DFT results

Compound, Symmetry, Case, Theory, Remark, Result, experiment
zinc-blende CdS, F-43m, +3% biaxial strain in the (001) plane, PBE0, -, calculated band gap 2.30 eV, "unstrained CdS (sphalerite, F-43m): band gap 2.42 eV (298 K)"
HfZr3O8, P-4m2, +1.8% shear strain between [110] and [001], PBEsol, -, calculated band gap 4.07 eV, -
trigonal ordered Mg₀.₂₅Cd₀.₇₅S₀.₅Se₀.₅, P3m1, constrained to the MgZn₃S₂Se₂ lattice, PBEsol, -, mean nearest-neighbor separation 2.393 Å; Cd-site bond length averaged over the 4 nearest neighbours 2.447 Å, -
BiSb₃Se₂Te₄, -, "two-dimensional structure, uniaxially strained by +1% along a shortest lattice vector", PBE, -, CBM depth below vacuum 4.41 eV, -
rhombohedral NaYbS₂, R3̄m, -, PBE, -, volume 22.1 Å^3/atom, "volume 21.68 Å³/atom (293 K, diffraction)"
rhombohedral Bi₂Se₃, -, -0.8% equibiaxial strain in (0001), HSE06@PBE, -, calculated lowest direct bandgap 0.552 eV, "unstrained Bi2Se3 (tetradymite, R-3m): band gap 0.27 eV (298 K)"
hexagonal ordered W₀.₅Mo₀.₅OS, P6̄m2, at 4 GPa, vdW-DF2, -, average DOS within approximately ±0.2 eV of the Fermi level 0.168 states/eV per atom, -
tetragonal CrFeGa₂, P4/mmm, uniaxial [110] strain of +2.4%, PBE, -, unit-cell parameter a 3.021 Å; lattice parameter c 5.934 Å; mass per unit volume 7.586 g/cc; mean nearest-neighbor separation 2.548 Å; minimum first-shell coordination distance d_min of Cr 2.657 Å; longest Cr bond length in the first coordination shell 3.021 Å, -
trigonal ordered Cd₀.₅Zn₀.₅S₀.₅Se₀.₅, P3m1, -, PBE, -, calculated band gap 0.72 eV, "Cd0.5Zn0.5S0.5Se0.5 (wurtzite, P63mc): band gap 2.43 eV (film, 300 K, optical transmission)"
orthorhombic ordered W₀.₇₅Mo₀.₂₅S₂, Pmm2, "under biaxial strain of -1.5% in the (010) plane, other dimensions fixed", PBE+D3(BJ), doubtful, m_e* 0.56 m_e, -
half-Heusler HfNiSi, -, "under biaxial strain of -2.25% in the (001) plane, other dimensions fixed", GW (G₀W₀@PBE), -, calculated lowest direct bandgap 1.879 eV, -
Zr2Br5Cl3, P1, -2.4% biaxial strain in the (010) plane, PBE0@PBE, -, calculated band gap 4.89 eV, -